Computed values

Compound	Symmetry	System	Method	Result	lab value
rock-salt HfC	Fm-3m, #225	-	PBEsol	bulk modulus B<sub>0</sub> 255 GPa	bulk modulus = 242 GPa (room-temperature experiment of Brown et al. 1966)
CdHgZn<sub>3</sub>Te<sub>5</sub>	Cm, #8	Cm ordering, 33% unlike pairs	PBEsol	unit-cell edge length a 22.85 angstrom; b lattice parameter 4.393 angstrom; unit-cell parameter c 6.248 angstrom; calculated density 6.316 g cm⁻³; average nearest-neighbor distance ⟨d<sub>NN</sub>⟩ 2.660 angstrom	-